DFT results

Task: estimate the PBE result for SiGe7 [P-43m].
Answer: mean atomic volume 23.4 Å^3/atom

Q: What does HSE06@PBE give for Be₂SeS [P-4m2, #115]?
A: The calculated minimum direct energy gap is 3.648 eV.

Task: estimate the PET-MAD-S 1.6 (machine-learned potential) result for PdAu [R-3m, #166] (-0.5% biaxial strain in the (0001) plane).
Answer: mean atomic volume 16.2 Å^3/atom

Q: What does PBE give for TaWTe8 [P422]?
A: The average DOS within approximately ±0.2 eV of the Fermi level is 0.374 states/eV per atom.

Task: estimate the PET-OMAD-S (machine-learned potential) result for CdCu4S5 [R3m].
Answer: elastic constant C44 13.95 GPa

Q: What does PET-OMAD-S (machine-learned potential) give for ZrTiN₂ [P4/mmm, #123]?
A: The frequency of the lowest Γ-point optical mode (negative values denote imaginary frequencies) is 225.4 cm^-1.

Q: What does PBEsol give for ZnIn2Se2Te2 [C2]?
A: The calculated VBM–CBM gap is 0.59 eV.

Q: What does LDA give for V4SSe7 [P3m1] (on the lattice of Nb4SSe7)?
A: The net magnetic moment μ is 0.22 μ_B/atom.

Task: estimate the r²SCAN result for cubic lanthanum aluminum oxide [Pm-3m, #221] (on the lattice of LaFeO3).
Answer: calculated VBM–CBM gap 3.97 eV
As measured, unstrained LaAlO3 (perovskite, R-3c) has a band gap of 5.6 eV.

Task: estimate the revPBE result for a 2D form of Sn₃SSe₅ (+2% biaxial strain in its plane) (remark: doubtful).
Answer: electron affinity (EA) 4.95 eV

Q: What does SevenNet-l3i5 (machine-learned potential) give for Cu₂NiSe₃ [P-6m2, #187] (at 6 GPa)?
A: The mean atomic volume is 18.4 Å^3/atom.

Q: What does PBE give for Ag₃Cu₃Sn₂ [Amm2, #38] (-1% biaxial strain in the (010) plane)?
A: The mean atomic volume is 17.1 Å^3/atom.

Q: What does SevenNet-0 (machine-learned potential) give for tetragonal Ru₂Ge₃ (-0.75% biaxial strain in the (001) plane)?
A: The mean atomic volume is 15.7 Å^3/atom.
Experiment gives unstrained Ru2Ge3 (P-4c2) a volume of 14.76 Å³/atom (diffraction).

Q: What does PBE give for Zn3SSeTe [P3m1]?
A: The frequency of the lowest Γ-point optical mode (negative values denote imaginary frequencies) is 38.61 cm^-1.

Task: estimate the PBE result for CaHfPd₄P₄ [C2/m, #12] (-2% uniaxial strain along [010]) (remark: doubtful: the cell's symmetry or starting geometry may have kept it from a lower structure).
Answer: unit cell dimension a 11.12 Å, unit-cell edge length c 7.975 Å, ρ_calc 7.827 g/cm^3, nearest-neighbor distance averaged over all atoms 2.397 Å, shortest Pd–neighbor distance in the first coordination shell 2.335 Å and d_max from Pd to its first coordination shell 3.050 Å

Q: What does LDA give for Ga2PAs [P3m1] (+0.8% uniaxial strain along [0001])?
A: The harmonic average of the effective mass of holes over crystal directions is 0.169 m_0, the elastic strain energy is 0.657 meV/atom and the longitudinal stress in uniaxial tension (+) or compression (−) is 1.362 GPa.